Computed values

formula & symmetry & method & atomic volume [Å^3/atom] & experiment \\
\hline
LuTmIn2 & Fm-3m & MACE-MPA-0 (machine-learned potential) & 25.7 & - \\
CeO2 & I41/amd & PBEsol & 17.7 & CeO2 (Fm-3m): volume 13.20 Å³/atom (diffraction) \\